Simulation summary

InPd4BiSb2 (space group Cc) | r2SCAN | formation energy: -0.44 eV per atom
Cs2TlBiCl6 (space group Fm-3m) | r2SCAN | formation energy: -1.65 eV per atom
NbNi2Pt3Al2 (space group P3m1) | PET-OMat-S (machine-learned potential) (remark: without LO-TO splitting) | highest zone-center phonon: 343 cm⁻¹
Pd4Cu3Sn2 (space group C2/m, no. 12), biaxially strained by +1% in the (100) plane | SevenNet-l3i5 (machine-learned potential) | energy relative to the unstrained cell: 1.528 meV/atom | mean in-plane stress, positive in tension: 1.584 GPa
VSSe (space group P63mc, no. 186) | r2SCAN+rVV10 (remark: not the ground state; doubtful) | volume: 18.6 Å³ per atom
Mn4CoPd15 (space group P4/mmm) | MACE-MPA-0 (machine-learned potential) (remark: without LO-TO splitting) | highest zone-center phonon: 197 cm⁻¹
O2BrF (space group Cc, no. 9), external pressure of 1 GPa | r2SCAN+D3(BJ) | calculated band gap: 2.89 eV
ordered In0.8Ga0.2P (space group I-4, no. 82) | r2SCAN | lattice constant a: 9.187 Å | lattice constant c: 5.817 Å | density: 4.626 g/cm³ | mean distance to the nearest neighbour: 2.462 Å
CuAg5 (space group Cmmm, no. 65), biaxially strained by -1.5% in the (001) plane | r2SCAN | longest distance from Cu to its first shell of neighbours: 2.867 Å | strain normal to the (001) plane: 2.180 %
Rh2Pt3Cu2 (space group R3m, no. 160) | r2SCAN | density of states within about 0.2 eV of the Fermi level: 1.216 states/eV per atom
Mo4Au3O12 (space group Im-3), on the lattice of Mo4Cu3O12 | PBEsol | density of states within about 0.4 eV of the Fermi level: 0.297 states/eV per atom
ordered WS0.5Se1.5 (space group P3m1, no. 156) | GFN1-xTB (tight binding) | calculated band gap: 1.40 eV
Ge2ZrSnO6 (space group P4/mmm, no. 123) | G0W0+BSE | median energy of the optical transitions: 4.313 eV
GaAlSe2 (space group P-6m2) | HSE06+D3 | volume: 25.2 Å³ per atom
TiS2 (titanium disulfide) (space group P42/nmc, no. 137) | HLE17 | calculated band gap: 1.15 eV; vs measured: TiS2 (P-3m1): band gap = 0.2 eV (approximate, degenerate semiconductor)
Hf4CAs (space group I41md, no. 109) | SevenNet-0 (machine-learned potential) | lowest optical phonon at the zone centre (negative if imaginary): -43.20 cm⁻¹
C5H5FBrN (space group P21/m, no. 11), external pressure of 6 GPa | HSE06+D3 | calculated smallest direct gap: 3.262 eV | hole mass (harmonic mean over directions): 1.546 m_e
Ba2SrTa2O8 (space group R-3m) | SOGGA (remark: doubtful: it includes the strain energy of another functional's geometry) | formation energy: -2.94 eV per atom
C22H4F8O2 (space group P-1, no. 2), external pressure of 4 GPa | HSE06+D3(BJ) | volume: 9.2 Å³ per atom; vs measured: C22H4F8O2 (P-1) at ambient pressure: volume = 11.08 Å³/atom (296 K, diffraction)
CaNiCl6 (space group R-3, no. 148) | PBEsol | shear modulus (Hill average): 11.91 GPa | Young's modulus (Hill average): 31.79 GPa | elastic constant C11: 46.25 GPa | elastic constant C12: 18.75 GPa | elastic constant C13: 26.60 GPa
Pt5Cu (space group Cmmm) | LDA (remark: doubtful: it includes the strain energy of another functional's geometry) | formation energy: -0.05 eV per atom
Ba2HfMoO6 (space group Fm-3m) | LDA | formation energy: -3.40 eV per atom
Hf2ZrSnS8 (space group P1, no. 1), external pressure of 1.5 GPa | r2SCAN+D3(BJ) (remark: doubtful) | electron effective mass: 0.53 electron masses
Ga8TeSe4S3 (space group P3m1), at 4 GPa | LDA (remark: doubtful: the gap is so narrow that the bands may be crossed or inverted) | calculated smallest direct gap: 0.241 eV